Calculations on wurtzite ZnS with DFT (PBEsol) yield an orientationally averaged effective hole mass (harmonic average) of 0.426 m_0, a G_Hill of 33.81 GPa, a polycrystalline Young's modulus (Hill) of 88.73 GPa, a C11 of 126.6 GPa and a C12 of 60.10 GPa. Experimentally, it has a hole mass of 1.4 m_e (along c, top), a shear modulus of 33.3 GPa (single crystal), a Young's modulus of 87.3 GPa (single crystal), a C11 of 122 GPa (single crystal, ultrasonic) and a C12 of 60 GPa (wurtzite (2H), single crystal, 298 K). With DFT (PBEsol), we obtain for ceria (CeO2) (Fm-3m) (+2% uniaxial strain along [111]) (remark: doubtful) an orientationally averaged effective hole mass (harmonic average) of 1.356 m_0. Calculations on Al3PSb2 (I-4m2) (+2.25% shear strain between [001] and [100]) with DFT (PBEsol) yield an orientationally averaged effective hole mass (harmonic average) of 0.211 m_0, an E_strained − E_unstrained of 1.676 meV/atom and a stress in shear of 0.915 GPa. Calculations on delafossite CuGaO2 (R-3m) (+3.6% uniaxial strain along [0001], other dimensions held) with DFT-LDA (remark: doubtful) yield an orientationally averaged effective hole mass (harmonic average) of 0.992 m_0. With DFT (PBE), we obtain for CaZn2As2 (P-3m1, trigonal) an orientationally averaged effective hole mass (harmonic average) of 0.137 m_0. Calculations on Rb3AgBr4 (Pm-3m, cubic) with r2SCAN meta-GGA (remark: doubtful) yield an orientationally averaged effective hole mass (harmonic average) of 1.024 m_0. With DFT-LDA, we obtain for InGaAlP3 (P3m1, trigonal) (+2.4% uniaxial strain along [0001], other dimensions held) an orientationally averaged effective hole mass (harmonic average) of 0.223 m_0, an E_strained − E_unstrained of 6.096 meV/atom and a uniaxial stress (tension positive) of 3.774 GPa. With DFT (PBEsol), we obtain for CaF2 (Fm-3m, cubic) (-1% biaxial strain in the (111) plane) an orientationally averaged effective hole mass (harmonic average) of 1.885 m_0, an E_strained − E_unstrained of 1.456 meV/atom and an average in-plane normal stress (+ tensile, − compressive) of -1.374 GPa. Calculations on CaCAs2 (R-3m, rhombohedral) with DFT (PBEsol) yield an orientationally averaged effective hole mass (harmonic average) of 0.172 m_0, a C11 of 30.88 GPa, a C12 of 24.67 GPa, a C13 of 27.04 GPa and a C33 of 61.99 GPa. With vdW-DF-cx, we obtain for wurtzite CdS (P63mc) an orientationally averaged effective hole mass (harmonic average) of 0.321 m_0. When CdS (P63mc) is measured, the hole mass is 0.8 m_e (density-of-states). Calculations on ZnSe (+1.5% biaxial strain in the (001) plane, other dimensions held) with AM05 yield an orientationally averaged effective hole mass (harmonic average) of 0.225 m_0, an E_strained − E_unstrained of 3.953 meV/atom and an average in-plane normal stress (+ tensile, − compressive) of 1.755 GPa. Measurements on unstrained ZnSe (zincblende, F-43m) find a hole mass of 0.6 m_e. With SCAN, we obtain for T2-MgAl2C2 (-1.6% biaxial strain in the (11-20) plane) (remark: doubtful) an orientationally averaged effective hole mass (harmonic average) of 0.612 m_0. Calculations on TiSiC2 (P-4m2) (+2% biaxial strain in the (110) plane, other dimensions held) with DFT (PBEsol) yield an orientationally averaged effective hole mass (harmonic average) of 1.215 m_0, an E_strained − E_unstrained of 11.04 meV/atom and an average in-plane normal stress (+ tensile, − compressive) of 7.559 GPa. With mBJ, we obtain for cubic antiperovskite K3AuO (-1% biaxial strain in the (001) plane) (remark: doubtful) an orientationally averaged effective hole mass (harmonic average) of 2.165 m_0. With DFT (PBE), we obtain for ZnO an orientationally averaged effective hole mass (harmonic average) of 0.436 m_0. Experiment gives it a hole mass of 0.59 m_e (wurtzite). Calculations on villiaumite (NaF) with DFT (PBEsol) yield an orientationally averaged effective hole mass (harmonic average) of 2.335 m_0, a G_Hill of 32.03 GPa, a polycrystalline Young's modulus (Hill) of 79.06 GPa, a C11 of 105.0 GPa and a C12 of 21.86 GPa. Experimentally, it has a shear modulus of 31.4 GPa, a Young's modulus of 77 GPa (polycrystal, 298 K), a C11 of 97 GPa (NaCl type, single crystal, 300 K) and a C12 of 24.6 GPa (at 300 K, on a single crystal). Calculations on rocksalt CsF (Fm-3m, cubic) (-3% biaxial strain in the (001) plane) with GLLB-SC (remark: doubtful) yield an orientationally averaged effective hole mass (harmonic average) of 0.962 m_0. With WC, we obtain for antifluorite Li2Se (Fm-3m, cubic) (at 2 GPa) an orientationally averaged effective hole mass (harmonic average) of 0.549 m_0. Calculations on chalcopyrite LiGaTe2 (I-42d, tetragonal) with DFT (PBEsol) yield an orientationally averaged effective hole mass (harmonic average) of 0.332 m_0, a G_Hill of 12.40 GPa, a polycrystalline Young's modulus (Hill) of 32.63 GPa, a C11 of 40.62 GPa and a C12 of 20.05 GPa. Calculations on AlBN2 (R3m, rhombohedral) with DFT-LDA yield an orientationally averaged effective hole mass (harmonic average) of 0.893 m_0. With DFT (PBEsol), we obtain for Cd2TiSnO6 (R3, rhombohedral) an orientationally averaged effective hole mass (harmonic average) of 1.248 m_0, a G_Hill of 47.06 GPa, a polycrystalline Young's modulus (Hill) of 128.0 GPa, a maximum zone-centre phonon frequency ω_max of the modelled cell of 636.3 cm^-1, an alloy formation enthalpy from the R-3 parent compounds CdTiO3 and CdSnO3 of 26.93 meV/atom and a ν_VRH of 0.360. Calculations on CaZnSe2 (P3m1, trigonal) with rSCAN yield an orientationally averaged effective hole mass (harmonic average) of 0.704 m_0. With r2SCAN meta-GGA, we obtain for Ba2ZnN2 (I4/mmm) (remark: doubtful) an orientationally averaged effective hole mass (harmonic average) of 0.719 m_0. Calculations on rocksalt SrS (+1.2% uniaxial strain along [111]) with DFT (PBEsol) yield an orientationally averaged effective hole mass (harmonic average) of 0.496 m_0, an E_strained − E_unstrained of 0.765 meV/atom and a uniaxial stress (tension positive) of 0.823 GPa. With r2SCAN meta-GGA, we obtain for ilmenite-type MgGeO3 (R-3, rhombohedral) an orientationally averaged effective hole mass (harmonic average) of 1.931 m_0. Calculations on TiSi3C4 (P-4m2, tetragonal) with DFT (PBE) yield an orientationally averaged effective hole mass (harmonic average) of 0.660 m_0. With DFT (PBEsol), we obtain for InAl2P2As (I-4m2, tetragonal) an orientationally averaged effective hole mass (harmonic average) of 0.245 m_0, a G_Hill of 38.80 GPa, a polycrystalline Young's modulus (Hill) of 99.31 GPa, a C11 of 135.7 GPa and a C12 of 33.17 GPa. With DFT (PBEsol), we obtain for LiAsCl6 (R-3) (remark: doubtful) an orientationally averaged effective hole mass (harmonic average) of 2.707 m_0. With DFT (PBEsol), we obtain for beta-HGaO2 (remark: doubtful) an orientationally averaged effective hole mass (harmonic average) of 2.421 m_0. Calculations on In3BP4 (P-43m, cubic) with DFT (PBEsol) (remark: doubtful) yield an orientationally averaged effective hole mass (harmonic average) of 0.466 m_0. With PW91, we obtain for InP an orientationally averaged effective hole mass (harmonic average) of 0.122 m_0. As measured, it has a hole mass of 0.56 m_e (300 K). Calculations on AgI (F-43m) with DFT (PBEsol) yield an orientationally averaged effective hole mass (harmonic average) of 0.357 m_0, a G_Hill of 6.48 GPa, a polycrystalline Young's modulus (Hill) of 18.29 GPa, a C11 of 39.14 GPa and a C12 of 32.19 GPa. In experiments on AgI (wurtzite, P63mc), the shear modulus is 4.39 GPa (298 K, Hill average of measured single-crystal constants, ultrasonic pulse). In experiments on AgI (β, P63mc), the Young's modulus is 12 GPa.